Simulation summary

| crystal | space group | system | theory | remark | result | lab value |
|---|---|---|---|---|---|---|
| ordered In0.5Al0.5Sb | R3m | +2% biaxial strain in the (0001) plane, other dimensions held | DFT-PBEsol | - | min. optical phonon freq. at Γ (imag. as negative) 41.33 1/cm | - |
| zinc-blende AlN | - | at 9 GPa | DFT (LDA) | - | computed smallest valence-to-conduction band gap at the same k-point 4.826 eV | AlN (F-43m): smallest direct gap 5.93 eV (film, spectroscopic ellipsometry) |
| LaMn3O4 | Pm-3n | - | DFT-PBEsol | - | min. optical phonon freq. at Γ (imag. as negative) 129.4 1/cm | - |
| L12 VPd3 | - | +0.5% biaxial strain in the (001) plane | rSCAN | doubtful: the cells may be in different spin or electronic states, so their differences needn't come from the stated change | mean density of states in a window of roughly ±0.2 eV centred on E_F 0.908 states/eV per atom; average v_F 2.820 10⁵ m/s; spin polarization near E_F 63.05 %; highest spin moment of any atom 1.698 Bohr magnetons | - |
| Bi2Si2O7 | C2/m | +1% biaxial strain in the (001) plane, other dimensions held | evGW0@r2SCAN | - | computed band gap E_g 3.95 eV | - |
| AgAl5 | P4/mmm | - | EAM (force field) | - | G_Hill 27.56 GPa; Young's modulus (Voigt–Reuss–Hill average) 74.78 GPa; elastic stiffness c11 126.8 GPa; elastic stiffness c12 62.13 GPa; elastic stiffness c13 72.65 GPa; elastic stiffness c33 115.2 GPa | - |
| C4H9Cl2F3O3PSeSb | P21/c | - | HISS+SOC | - | computed band gap E_g 5.00 eV | - |
| Co3P | I-4 | - | DFT-PBEsol | - | magnetic moment 0.66 μB/atom | - |
| Mg2Fe3In | R-3m | - | DFT (LDA) | - | mean atomic volume 14.8 Å³/atom | - |
| NiAs-type MgTe | P63/mmc | +2% uniaxial strain along [11-20] | MN12-L | - | conduction-band effective mass 0.33 m_0 | - |
| V2CrMo3Mn6 | I4mm | at 6 GPa | DFT-PBEsol | - | mean atomic volume 11.8 Å³/atom | - |
| TiPtCo2Si4 | Pm | - | DFT-r2SCAN | - | ΔE_f -0.44 eV atom⁻¹ | - |
| Co5PtCu | I4mm | +2.25% shear strain between [110] and [001] | CHGNet 0.3.0 (machine-learned potential) | - | strain energy per atom 1.697 meV per atom; shear stress σ_s 2.028 GPa | - |
| In6MoO12 | R-3 | - | DFT-HSE06 | - | computed band gap E_g 3.74 eV | - |
| ScInPbI6 | P312 | - | DFT-r2SCAN | - | ΔE_f -1.15 eV atom⁻¹ | - |
| C6H8B2O4 | P-1 | +2.4% biaxial strain in the (010) plane | r2SCAN+D4 | - | conduction-band effective mass 1.66 m_0 | - |
| AgGaSe2 | Pmn21 | - | DFT-HSE06 | doubtful: it includes the strain energy of another functional's geometry | energy relative to the ordered I-42d structure 93.97 meV per atom | - |
| CrNi2Al3 | P4/mmm | +1% biaxial strain in the (001) plane | DFT-PBEsol | not the ground state | mean density of states in a window of roughly ±0.4 eV centred on E_F 0.614 states/eV per atom; highest spin moment of any atom 1.951 Bohr magnetons; strain energy per atom 0.528 meV per atom; average in-plane stress (σ_xx + σ_yy)/2 (tensile > 0) 0.685 GPa | - |
| PdNiCuSn | Pmmm | - | optB86b-vdW | - | min. optical phonon freq. at Γ (imag. as negative) 107.0 1/cm | - |
| Zr2Ta3NbN2 | P4mm | - | PBEsol+SOC | - | mean density of states in a window of roughly ±0.2 eV centred on E_F 0.640 states/eV per atom | - |
| InAs | P-6m2 | - | HISS+SOC | doubtful | average v_F 12.36 10⁵ m/s | - |
| ErSeI | Pmmn | +1% biaxial strain in the (001) plane, other dimensions held | r2SCAN+D3(BJ) | not the ground state | highest spin moment of any atom 2.850 Bohr magnetons | - |
| SrLi4Ge3 | P4/mmm | - | DFT-PBEsol | - | mean atomic volume 20.3 Å³/atom | - |
| PuGe | Pnma | +1.5% biaxial strain in the (100) plane, other dimensions held | HSE12 | - | mean density of states in a window of roughly ±0.2 eV centred on E_F 0.269 states/eV per atom; spin polarization near E_F 8.28 %; highest spin moment of any atom 5.036 Bohr magnetons | - |
| HfZrPtS6 | P3m1 | - | r2SCAN+D3(BJ) | - | conduction-band effective mass 0.63 m_0 | - |
| Ca2Lu2O5 | P4/mmm | - | HISS+SOC | without LO-TO splitting | highest phonon wavenumber at q = 0 (without LO–TO splitting) 767 1/cm | - |
| Ti2TaAl | P4/mmm | - | EAM (force field) | doubtful: it relaxed to a cell whose proportions differ from the given one's by over 8% | elastic stiffness c44 62.91 GPa; Poisson's ratio (Hill) 0.355 | - |
| Na2InBiI6 | R3 | +1% biaxial strain in the (0001) plane | DFT-r2SCAN | - | mean atomic volume 42.2 Å³/atom | - |
| La2S2HF | P-6m2 | - | PET-MAD-S 1.6+D3(BJ) (machine-learned potential) | - | min. optical phonon freq. at Γ (imag. as negative) 83.33 1/cm | - |
| Ag8Ni | I4/mmm | +3% biaxial strain in the (001) plane, other dimensions held | DFT-HSE06 | doubtful | mean density of states in a window of roughly ±0.2 eV centred on E_F 0.250 states/eV per atom | - |
| Ba2TiTaO6 | Fm-3m | - | DFT-PBEsol | - | mean atomic volume 13.1 Å³/atom | - |
| CoCu | P4/nmm | at 10 GPa | DFT-PBEsol | - | computed band gap E_g 0.00 eV | - |